V<sub>2</sub>CrRb<sub>3</sub>O<sub>8</sub> (No. 164) by DFT (r2SCAN) => net spin moment 0.00 μB per atom
Hf<sub>2</sub>N<sub>2</sub>S (No. 194) by PBE0 => computed energy band gap 2.51 eV
In2AlSbAs2 (Imm2) by DFT (PBE) => E<sub>f</sub> -0.22 eV/atom
Sn<sub>2</sub>KRbO<sub>3</sub> (No. 166), (0001)-plane biaxial strain: +1% by SevenNet-0+D3(BJ) (machine-learned potential) => atomic volume 22.1 A^3/atom
LaSi<sub>2</sub>TaO<sub>8</sub> (No. 119) by MACE-MPA-0 (machine-learned potential) (remark: without LO-TO splitting) => ω<sub>max</sub>(Γ) 1001 cm-1
PtNiS2 (Pmmm), +3% biaxial strain in the (001) plane by SCAN => computed energy band gap 0.00 eV
Fe<sub>2</sub>Th (No. 227), 9 GPa by DFT (PBEsol) => atomic volume 14.8 A^3/atom; vs expt.: Fe2Th (I4/mmm) at ambient pressure: volume = 26.69 Å³/atom (diffraction)
Os<sub>3</sub>MnLa<sub>5</sub>O<sub>16</sub> (No. 2) by PBE+U => atomic volume 13.3 A^3/atom
RuTiBa<sub>2</sub>O<sub>6</sub> (No. 225), I4/m starting geometry by DFT (PBE) (remark: doubtful) => net spin moment 0.20 μB per atom
CaZnCl4, sheet by HSE06@PBE => computed minimum direct band gap 5.698 eV
Ti2HfMoC4 (C2/m), +1.2% uniaxial strain along [010] by DFT (PBEsol) => atomic volume 10.6 A^3/atom
3R-MoS<sub>2</sub> (No. 160), +1.5% shear deformation between [0001] and [11-20] by GLLB-SC (remark: doubtful: the result may have an error that comes from the set-up or the analysis) => CBM effective mass 0.63 m₀; vs expt.: MoS2 (P63/mmc): electron mass = 0.85 m_e (approximate, electron-doped surface layer, density of order 1e13 cm-2, ARPES)
Ca<sub>3</sub>PCl<sub>3</sub> perovskite by PBE+D3 => hole conductivity effective mass (directional harmonic mean) 0.436 m₀
L12 FePd<sub>3</sub> by DFT (PBE) => lattice parameter along the a axis 3.887 Å, density ρ 10.61 g/cc, mean nearest-neighbor separation 2.749 Å, minimum distance from Pd to any other atom 2.749 Å; vs expt.: a = 3.854 Å (AuCu3 type, 298 K, ordered, long-time annealed, before hydrogen uptake, X-ray powder diffraction)
TiWSe<sub>3</sub>Te, ultrathin sheet by DFT (r2SCAN) => computed energy band gap 0.00 eV
FePtNi (P3m1), -1.5% biaxial strain in the (0001) plane by DFT (PBE) => lattice parameter along the a axis 2.633 Å, c lattice constant 6.430 Å, density ρ 13.31 g/cc, mean nearest-neighbor separation 2.535 Å, min. Pt–1NN distance 2.633 Å, first-shell Pt bond distance (max.) 2.710 Å